According to r2SCAN, HfHg (#141) has an energy of formation of 0.02 eV per atom.
According to PBE, Cr3GeC (#63) has an energy of formation of -0.08 eV per atom.
In experiments on LiBO2 (P21/c), the volume is 9.26 Å³/atom (diffraction). At the r2SCANh level, LiBO2 (#4) shows a volume of 9.3 Å³ per atom.
At the PBE level, Ir3In3Si4 (#229) shows a computed band gap of 0.00 eV.
At the r2SCAN level, Cs3PtO3I (#176) shows a net moment of 0.00 μB per atom.
According to r2SCAN, LiFePt2 (#123) has a volume of 13.4 Å³ per atom.
According to r2SCAN+rVV10, Sb2SeCl (R-3m) has a net moment of 0.00 μB per atom.
At the r2SCAN level, LiBH4 (Cmc21) shows a net moment of 0.00 μB per atom.
At the r2SCAN+rVV10 level, YAcCl6 (P-6) shows an energy of formation of -2.80 eV per atom.
At the r2SCAN level, TiMnSb (#216) shows an energy of formation of -0.28 eV per atom.
At the HSE06 level, Sr3GaN3 (#176) shows an energy of formation of -0.61 eV per atom.
According to r2SCAN+rVV10, finnemanite (Pb5As3O9Cl) has a computed band gap of 2.92 eV.